compound	space group	system	method	result	measured
CuAu-ordered CuInS2	P-4m2	+1% biaxial strain in the (001) plane, other dimensions held	HISS	theoretical Eg^dir 1.750 eV; strain energy Es 2.140 meV/atom; average in-plane stress (tensile positive) 1.578 GPa	unstrained CuInS2 (I-42d): band gap 1.5 eV (optical absorption and thermoreflectance)
NaLiBe2P2	P-3m1, No. 164	-	TASK	theoretical Eg^dir 3.196 eV	-
ilmenite LiNbO3	-	+2% biaxial strain in the (11-20) plane, other dimensions held	LDA	theoretical Eg^dir 3.994 eV	unstrained LiNbO3 (R3c): smallest direct gap 3.9 eV (single crystal, 298 K, direct transition)
RbTaO3	Pm-3m, No. 221	on the lattice of KTaO3	HISS+SOC	theoretical Eg^dir 4.528 eV	-
MgZnSe2	P-4m2, No. 115	at 2 GPa	HSE03	theoretical Eg^dir 2.810 eV	-
Be2SnSiAs4	I-4, No. 82	+1.6% biaxial strain in the (110) plane	PBEsol	theoretical Eg^dir 0.841 eV	-
TiO2(B)	C2/m	+1.5% shear strain between [001] and [010]	LDA	theoretical Eg^dir 2.959 eV	unstrained TiO2 (anatase, I41/amd): smallest direct gap 3.5 eV
CaTlSeBr	R3m, No. 160	-	rVV10	theoretical Eg^dir 2.258 eV	-
InGaAl3As5	Imm2, No. 44	-	DD-r²SCANH	theoretical Eg^dir 2.008 eV	-
VBiO5	C2/c, No. 15	+1.5% biaxial strain in the (001) plane	TASK	theoretical Eg^dir 1.413 eV	-
CsLaTi2O6	C2/m, No. 12	-	DD-RSH-CAM	theoretical Eg^dir 6.811 eV	-
Sc2InN3	P-3m1, No. 164	at 2 GPa	evGW0@PBEsol	theoretical Eg^dir 3.461 eV	-